Calculated properties

| formula | space group | system | theory | volume [Å³/atom] | lab value |
|---|---|---|---|---|---|
| zinc blende CdSe | - | - | DFT-r2SCAN | 29 | CdSe (P63mc): volume = 28.05 Å³/atom (diffraction) |
| rock-salt BaSe | Fm-3m | at 2 GPa | PET-OMat-S+D3(BJ) (machine-learned potential) | 34 | BaSe (Fm-3m) at ambient pressure: volume = 35.94 Å³/atom (diffraction) |
| rock salt TiN | - | -2% (001) biaxial strain | DFT (LDA) | 9 | unstrained TiN (Fm-3m): volume = 9.49 Å³/atom (diffraction) |
| AlCuRuW | Pmmm | - | MACE-MPA-0 (machine-learned potential) | 14 | - |
| Mg$_2$SrSb$_2$ | P$\bar{3}$m1 | - | DFT-r2SCAN | 30 | volume = 29.96 Å³/atom (diffraction) |
| zinc blende ZnSe | F$\bar{4}$3m | -0.75% (110) biaxial strain | PET-OMAD-S (machine-learned potential) | 22 | unstrained ZnSe (F-43m): volume = 22.76 Å³/atom (diffraction) |
| MgGeN2 | P3m1 | - | DFT-PBEsol | 12 | - |
| infinite-layer CuSrO$_2$ | P4/mmm | - | DFT (LDA) | 12 | - |
| SnY$_2$CuS$_6$ | P$\bar{6}$m2 | - | DFT-PBE | 24 | - |
| LuLaF$_6$ | P2/m | - | SCAN | 15 | - |
| NbTaHfN$_3$ | Imm2 | pressurized to 4 GPa | DFT-PBEsol | 11 | - |
| InZnScO$_4$ | R3m | uniaxially strained by -2.4% along [11$\bar{2}$0] | SevenNet-l3i5+D3(BJ) (machine-learned potential) | 13 | - |
| Ni$_2$SrAs$_2$ | I4/mmm | +1% (001) biaxial strain | PET-MAD-S 1.6 (machine-learned potential) | 18 | - |
| Al$_2$InBN$_4$ | Amm2 | - | MACE-MPA-0+D3(BJ) (machine-learned potential) | 14 | - |
| CuGeSb2S5 | P3m1 | -0.5% biaxial strain in the (0001) plane | DFT (LDA) | 19 | - |
| zinc-blende HgSe | F-43m | -2.4% biaxial strain in the (111) plane | DFT (LDA) | 27 | unstrained HgSe (F-43m): volume = 28.15 Å³/atom (diffraction) |